{"formula": "cyanospinel K2Zn(CN)4", "xc": "r2SCAN0", "theoretical minimum vertical gap between the valence and conduction bands [eV]": 9.01}
{"formula": "scheelite-type PbWO4", "xc": "rev-vdW-DF2", "elastic stiffness constant C33 [GPa]": 93.2, "elastic stiffness constant C44 [GPa]": 25.3, "elastic stiffness constant C66 [GPa]": 40.6}
{"formula": "CaZn2N2", "sg": "P-3m1", "xc": "HSE06", "theoretical Eg [eV]": 1.87, "experiment": "band gap = 1.98 eV (trigonal, isostructural to CaMg2N2, ceramic, 10 K, photoluminescence)"}
{"formula": "corundum-type Mg4Nb2O9", "xc": "r2SCAN", "volume per atom [Å^3/atom]": 10.8, "experiment": "volume = 10.79 Å³/atom (diffraction)"}